* tetragonal SrMgO2 in P4/nmm: r²SCAN (remark: doubtful) harmonic mean of the directional hole effective masses 1.454 m_e
* tetragonal PtIn2 in I4/mcm: SevenNet-0 (machine-learned potential) cell volume per atom 21.5 Å³ per atom; vs expt.: PtIn2 (Fm-3m): volume = 21.37 Å³/atom (diffraction)
* triclinic OsSi4P4 in P1, under uniaxial strain of +3% in the [010] direction: GGA-PBEsol low-frequency dielectric constant 18.8
* monoclinic Cs2Li2SnO4 in C2/m: r²SCAN calculated bandgap 3.33 eV
* Mn2Co3Al in Cmmm, +2.25% biaxial strain in the (100) plane, other dimensions held: r²SCAN (remark: without LO-TO splitting) highest-frequency Γ mode without LO–TO splitting 358 cm⁻¹
* monoclinic KMgCdInSe2S2 in C2: r2SCAN+D3(BJ) maximum zone-centre phonon frequency ω_max of the modelled cell 334.4 cm⁻¹
* BeCdZn2Se4 in R3m: GGA-PBEsol (remark: without LO-TO splitting) highest-frequency Γ mode without LO–TO splitting 523 cm⁻¹
* trigonal Ca2TeCl2 in P-3m1: GGA-PBEsol shear modulus (VRH average) 16.29 GPa, VRH Young's modulus 42.90 GPa, elastic stiffness constant C11 62.91 GPa, elastic stiffness constant C12 29.54 GPa, elastic stiffness constant C13 34.74 GPa
* orthorhombic SnSi3 in Pmmn: GGA-PBEsol softest optical mode frequency at q = 0 (negative if unstable) 67.80 cm⁻¹
* rhombohedral SnGe3 in R3m: r²SCAN formation energy from the elements 0.05 eV atom⁻¹
* trigonal TiZr3S5Se3 in P3m1: HSE06 electron effective mass 0.65 m_e
* Ga2STe2 in Imm2: PET-MAD-S 1.6 (machine-learned potential) cell volume per atom 29.0 Å³ per atom